{"formula": "Lu2O2(SO4)", "sg": "I-42m", "xc": "GGA-PBE", "mean atomic volume [Å3/atom]": 12}
{"formula": "AsTe3", "sg": "C2", "case": "NSP calculation", "xc": "r²SCAN+rVV10", "mean atomic volume [Å3/atom]": 30}
{"formula": "ScGa2AlO6", "sg": "Pna2_1", "xc": "r²SCAN", "mean atomic volume [Å3/atom]": 10}
{"formula": "Cs2LaGaS4", "sg": "C2", "xc": "HSE", "mean atomic volume [Å3/atom]": 38}
{"formula": "NaPd3H2", "sg": "P-3m1", "xc": "r²SCAN+rVV10", "mean atomic volume [Å3/atom]": 12}
{"formula": "Er3Pt2", "sg": "I4/mcm", "xc": "r²SCAN", "mean atomic volume [Å3/atom]": 23}
{"formula": "SrCa7O8", "sg": "Fm-3m", "xc": "r²SCAN+rVV10", "mean atomic volume [Å3/atom]": 14}
{"formula": "ZnRh2O4 spinel", "xc": "r²SCAN", "mean atomic volume [Å3/atom]": 11, "experiment": "volume 11.12 Å³/atom (diffraction)"}
{"formula": "CeCu2O3", "sg": "P6_3cm", "xc": "r²SCAN", "mean atomic volume [Å3/atom]": 16}
{"formula": "Ba2CaAl2Ge2", "sg": "Immm", "xc": "GGA-PBE", "mean atomic volume [Å3/atom]": 30}
{"formula": "V3AlH", "sg": "Pm-3m", "xc": "r²SCAN+rVV10", "mean atomic volume [Å3/atom]": 11}
{"formula": "PrNi2Ge2", "sg": "I4/mmm", "xc": "r²SCAN", "mean atomic volume [Å3/atom]": 17, "experiment": "volume 16.77 Å³/atom (diffraction)"}
{"formula": "Li8HgCd3Cl16", "sg": "Pm", "xc": "r²SCAN+rVV10", "mean atomic volume [Å3/atom]": 21}
{"formula": "YSnGe", "sg": "Cmcm", "xc": "r²SCAN", "mean atomic volume [Å3/atom]": 24}
{"formula": "ErFe2B2", "sg": "I4/mmm", "xc": "GGA-PBEsol", "mean atomic volume [Å3/atom]": 11, "experiment": "volume 11.60 Å³/atom (diffraction)"}
{"formula": "K7LiSc8Cl16F16", "sg": "Fmm2", "case": "no spin", "xc": "r²SCAN", "mean atomic volume [Å3/atom]": 22}
{"formula": "OsAl", "sg": "Pm-3m", "xc": "GGA-PBE", "mean atomic volume [Å3/atom]": 14}
{"formula": "Pt5PbP", "sg": "P4/mmm", "xc": "r²SCAN", "mean atomic volume [Å3/atom]": 16}
{"formula": "Ba2CaB6O12", "sg": "R-3", "xc": "r²SCAN+rVV10", "mean atomic volume [Å3/atom]": 12, "experiment": "volume 12.48 Å³/atom (diffraction)"}
{"formula": "CaLa2PtGe2", "sg": "P2_1/m", "xc": "r²SCAN", "mean atomic volume [Å3/atom]": 26}
{"formula": "Sc2Co3Si5", "sg": "P4/mnc", "xc": "r²SCAN", "mean atomic volume [Å3/atom]": 13}
{"formula": "B2 ScZn", "sg": "Pm-3m", "xc": "r²SCAN", "mean atomic volume [Å3/atom]": 18, "experiment": "volume 18.80 Å³/atom (diffraction)"}
{"formula": "InSbO4", "sg": "P2_12_12", "xc": "optB86b-vdW", "mean atomic volume [Å3/atom]": 12}
{"formula": "Li2MgSi", "sg": "F-43m", "case": "NSP calculation", "xc": "r²SCAN", "mean atomic volume [Å3/atom]": 16}